DFT results

crystal; space group; system; expt.; functional; remark; result
LuSeCl; Pmmn; -; -; r²SCAN+D4; -; "shear modulus of elasticity 16 GPa; elastic modulus (E) 41 GPa"
hafnium titanium nitride (HfTi4N4); C2/c; -; -; r²SCAN; -; atomic volume 11.1 Å³/atom
TaO(PO4); Cmcm; -; TaO(PO4) (P21/c): volume = 14.08 Å³/atom (diffraction); r²SCAN; -; atomic volume 14.8 Å³/atom
Th3SiC; Cmcm; -; -; r²SCAN; -; atomic volume 24.2 Å³/atom
rubidium chromium oxide (Rb2Cr2O7); C2/c; (100) facet; -; RPBE; relaxed again to an a axis 12% longer than its try's; energy of hydrogen adsorption with the revised Perdew–Burke–Ernzerhof (RPBE) functional -0.13 eV
rhodium indium arsenide (Rh2InAs); P21/c; -; -; r²SCAN; -; atomic volume 17.0 Å³/atom
potassium zinc tungsten oxide (K4Zn5W6O25); R3; -; -; HSE; -; calculated energy gap 5.15 eV
BiBO3; P21/c; -; -; r²SCAN; -; "shear modulus of elasticity 23 GPa; elastic modulus (E) 56 GPa"
hafnium zirconium carbide (HfZrC); F-43m; -; -; r²SCAN; -; atomic volume 17.0 Å³/atom
rock-salt CaO; Fm-3m; -; -; r²SCAN; -; "electron Fröhlich coupling constant α 2.31; Eb of the large electron polaron 167.3 meV; electron large-polaron effective mass 0.939 m_0; Fröhlich αh 3.44; large-polaron binding energy Ep (holes) 253.3 meV; phonon-renormalized hole mass (Fröhlich polaron) 3.174 m_0"
Ti3W2NiCu3; I4mm; -; -; r²SCAN; the magnetic order is undecided; "site magnetic moment (max.) 0.35 μ_B; saturation magnetisation μ_0M_s 0.05 T; absolute spin polarisation at the Fermi level 1 %; magnetic energy difference ΔE = E_other − EFM (lowest-energy other order) 0.0 meV per magnetic atom"
HgZn2Si3As6; C2; -; -; evGW0; -; calculated energy gap 1.61 eV
silver magnesium indium sulfide (AgMg2InS4); Cm; (010) facet; -; r²SCAN; -; surface formation energy 0.52 J m-2
La2Ru intermetallic; I4/mmm; -; -; r²SCAN+rVV10; -; magnetic moment per atom 0.00 Bohr magnetons per atom
Ba25SnF54; P1; -; -; r²SCAN; -; "ρ_calc 4.75 g/cm³; formation energy with respect to competing phases 33 meV/atom; cohesion energy 5.34 eV atom⁻¹"
chromium zirconium oxide (Cr2ZrO8); Pmn21; -; -; r²SCAN; -; calculated energy gap 2.61 eV
niobium molybdenum carbide (Nb2Mo2C3); C2/m; -; -; r²SCAN; -; magnetic moment per atom 0.00 Bohr magnetons per atom
scandium aluminum germanide (ScAl2Ge); I4/mmm; (110) facet; -; r²SCAN; -; surface formation energy 1.16 J m-2
tantalum sulfide (Ta4S9); Pmma; -; -; r²SCAN+rVV10; -; atomic volume 19.9 Å³/atom
KAsS2; R-3; -; -; r²SCAN+rVV10; -; atomic volume 27.4 Å³/atom
hafnium niobium silicide (Hf2NbSi2); P4/mbm; (301) facet; -; r²SCAN; -; surface formation energy 2.47 J m-2
Li3AgZn2Ge2O8; P-4; -; -; HSE; -; calculated energy gap 2.89 eV
Bi4PdO5(SO4)2; P-4; -; -; HSE; -; calculated energy gap 2.23 eV
vanadium nickel silicide (V3Ni2Si); Fd-3m; -; -; r²SCAN; -; magnetic moment per atom 0.84 Bohr magnetons per atom
ordered Ga0.5Al1.5O3; C2/m; -; Ga0.5Al1.5O3 (alloy, R-3c): band gap = 7.88 eV (film, XPS energy-loss onset); r²SCAN; -; calculated energy gap 4.53 eV
barium yttrium fluoride (Ba3Y2F12); P4/mbm; -; -; r²SCAN; -; "ρ_calc 5.09 g/cm³; formation energy with respect to competing phases 30 meV/atom; cohesion energy 5.80 eV atom⁻¹"
zinc gallium titanium nitride (ZnGa2TiN4); Pmn21; -; -; HSE; -; atomic volume 11.7 Å³/atom
lead tantalum fluoride (Pb3TaF11); Cmcm; -; -; r²SCAN+rVV10; -; "ρ_calc 8.59 g/cm³; cohesion energy 4.79 eV atom⁻¹"
TiW2Au intermetallic; P4/nmm; (001) facet; -; r²SCAN; -; r2SCAN molecular adsorption energy of H2O -0.23 eV
LiZn6IO4F12; Pmmm; -; -; r²SCAN+rVV10; -; ΔHf -2.13 eV atom⁻¹
gallium hafnium oxide (Ga2HfO5); Cmcm; -; -; HSE; -; calculated min. direct gap 5.23 eV
GaGeSb; P-3m1; -; -; r²SCAN+rVV10; -; ΔHf -0.05 eV atom⁻¹